hexagonal MgZnO₂ [P6̄m2], -1% (101̄0) biaxial strain by PBE → calculated band gap 1.3 eV; vs expt.: MgZnO2 (alloy, P63mc): band gap 4.5 eV (film)